DFT results

monoclinic Cr7S8 [C2/m], in the unit cell of Cr7Se8 by HSE06 hybrid DFT -> computed bandgap energy 0.00 eV
KAuSe2 [P4/mbm] by LAK -> computed bandgap energy 1.17 eV
triclinic C8H9NSe [P-1] by HSEsol -> computed bandgap energy 2.83 eV
triclinic arsenic trisulfide [P-1], +1% equibiaxial strain in (001) by MGGAC -> computed bandgap energy 2.69 eV [observed: unstrained As2S3 (amorphous): optical gap = 2.39 eV (298 K, approximate)]
tetragonal AgGa2PSe2 [I-4m2] by HSEsol -> computed bandgap energy 1.18 eV
RuNiAl [Cmcm] by DFT (PBEsol) -> computed bandgap energy 0.00 eV
InGa2BSb4 [R3m], at 1 GPa by HSE06 hybrid DFT -> computed bandgap energy 0.00 eV
zircon-type lutetium orthovanadate [I4_1/amd], uniaxial strain ∥ [110]: -0.5% by HSE06 hybrid DFT -> computed bandgap energy 4.44 eV [observed: unstrained LuVO4 (I41/amd): band gap = 3.79 eV (normal-incidence reflectance maximum)]
trigonal lithium hexafluorostannate [P-31m] by HSE12s -> computed bandgap energy 8.43 eV
triclinic Pt4Ge [P-1] by HSE06 hybrid DFT -> computed bandgap energy 0.00 eV
monoclinic C26H12Cl4GaTe14 [P2_1/m] by r2SCAN+rVV10 -> computed bandgap energy 0.00 eV
triclinic Sn2GeTeSe3 [P1], P1 chemical order, 46% hetero-pairs by HSE06 hybrid DFT -> computed bandgap energy 0.00 eV
Pd2Au3AgIn3 [P-62m], at 10 GPa by DFT (PBEsol) -> computed bandgap energy 0.00 eV
Sb3Te4 [R-3m] by HSE12 -> computed bandgap energy 0.00 eV
cubic Co21Ga2B6 [Fm-3m] by BEEF-vdW -> computed bandgap energy 0.00 eV
orthorhombic thallium gallium telluride [Ama2] by mBJ -> computed bandgap energy 1.40 eV [observed: TlGaTe2 (I4/mcm): band gap = 1.2 eV (indirect)]
Zn3Al2S5Se [R3], +1% biaxial strain in the (0001) plane by r2SCAN+rVV10 -> computed bandgap energy 2.72 eV
rhombohedral ordered Si0.2Ge0.8 [R-3m] by DFT (PBEsol) -> computed bandgap energy 0.17 eV [observed: Si0.2Ge0.8 (alloy, Fd-3m): band gap = 0.86 eV (single crystal)]
CaY3Ga8 [R3m] by r2SCAN meta-GGA -> computed bandgap energy 0.00 eV
orthorhombic B5PN2Sb2 [Imm2] by DFT (PBEsol) -> computed bandgap energy 0.00 eV
hexagonal calcium arsenide [P6_3/mmc] by HSE06 hybrid DFT -> computed bandgap energy 1.98 eV
KMoOsO6 [P312] by HSE06 hybrid DFT -> computed bandgap energy 1.27 eV
tetragonal BaYAs [I4/mmm] by LAK -> computed bandgap energy 0.00 eV
In6P4AsSb [P3m1], -3% biaxial strain in the (0001) plane by PBEsol+D3(BJ) -> computed bandgap energy 0.00 eV